LDA+U predicts that Fe₂Se₃O₁₂ (#14) (remark: not the ground state) has a V/N of 12.8 Å³/atom.

PET-MAD-S 1.6+D3(BJ) (machine-learned potential) gives stibnite Sb₂S₃ (+1.5% uniaxial strain along [001]) a V/N of 24.7 Å³/atom. In experiments on unstrained Sb2S3 (Pnma), the volume is 24.22 Å³/atom (128 K, diffraction).

PET-OMat-S (machine-learned potential) gives SrY₂S₃ (#164) (started as P-3m1 (form 1)) a V/N of 23.0 Å³/atom.

DFT-HSE06 gives K2LiGaF6 (Fm-3m) a V/N of 12.8 Å³/atom.

r2SCAN+D3(BJ)-ATM gives Zn₅Ir₆Al (#71) a V/N of 13.4 Å³/atom.

MACE-MPA-0 (machine-learned potential) gives Fe₃As (#194) a V/N of 11.7 Å³/atom.

DFT-PBEsol predicts that Y₂Se₃ (#164) has a V/N of 25.8 Å³/atom.

DFT-PBEsol gives IrNi₃Cu₃Al (#160) a V/N of 11.6 Å³/atom.